Crystal  Space group  Case  Method  Computed band gap [eV]  experimental value
Ga3AlN3P  R3m  -0.5% biaxial strain in the (0001) plane  r2SCAN  0.43  -
Al4NiCo5Ti2  I4/mmm  +0.5% [001] uniaxial strain  HISS  0.00  -
LiCoO2 (lithium cobaltate)  P63/mmc  -  DSH  5.64  -
SnTl4Se8  R3m  -  r2SCAN-L  0.00  -
TaCo2Si2  I4/mmm  -  HSE06  0.00  -
Ni2RuTi2Si5  I4mm  I4mm ordering, 56% unlike pairs  HSE06  0.00  -
AlLu3O6  Cmc21  (100)-plane biaxial strain: +3.6%  MS0  4.45  -
HgMg5SSe5  R3  -  PBEsol  1.75  -
PtCu5TaTi  Pmm2  -  PBEsol  0.00  -
IrAuY2  Fm-3m  -  HSE06  0.00  -
Ni4Co3  I4/mmm  +1.6% [001] uniaxial strain  r2SCAN  0.00  -
Sc3InGaN5  Imm2  -  MN15  3.67  -
In2Al3P2Sb3  Cm  at the lattice parameters of Al3In2As2Sb3  optB88-vdW  0.57  -
C18H10F2N2O4  P-1  at 2 GPa  HSE06+D3(BJ)  0.00  -
Cd3Hg3SSe5  P3m1  -  PBEsol  0.00  -
La2AuCdSi2  P-6m2  -  HSE06  0.00  -
Zn3FeSc4  P4/mmm  -  HSEsol  0.00  -
HfTe5  Cmcm  -4.5% uniaxial strain along [100], other dimensions held  HSE06+D3(BJ)  0.00  unstrained HfTe5 (Cmcm): band gap 0.03 eV (single crystal, Arrhenius fit of resistivity)
NbTaAl2O8  P2  -  DD-RSH-CAM  5.94  -
SnAg2BaSe3Te  P1  (001) in-plane biaxial strain of -3%, no out-of-plane cell relaxation  MS2  0.26  -
Cu5Ni6Co  Immm  -  PBEsol  0.00  -
Nb2O5 (niobia)  Pmma  -  HSE06  2.70  Nb2O5 (phase not stated): band gap 3.49 eV
V2HfC2  R-3m  +1.5% [11-20] uniaxial strain  PBEsol  0.00  -
VWSe3Te  C2/m  -  HSE06  0.00  -
GeSe2  I-42d  +1.6% biaxial strain in the (001) plane  DD-r2SCANH  3.01  unstrained GeSe2 (amorphous): optical gap 2.2 eV (optical absorption)
Au2Al3  P-3m1  -  sX-LDA  0.00  -
MnScCsI6  P312  (0001)-plane biaxial strain: +1.5%  WC  1.70  -
YCo  P63/mmc  -  PBEsol  0.00  -
HgEu3STe3  R3m  -  r2SCAN  0.00  -
In4Ba4AsP3  Pm  -  PBEsol  0.00  -
SiSe2 (silicon diselenide)  P-3m1  -1% [11-20] uniaxial strain  HSE06+D3  1.02  unstrained SiSe2 (phase not stated): band gap 2.4 eV
AlNi4U  F-43m  -  HSE06  0.00  -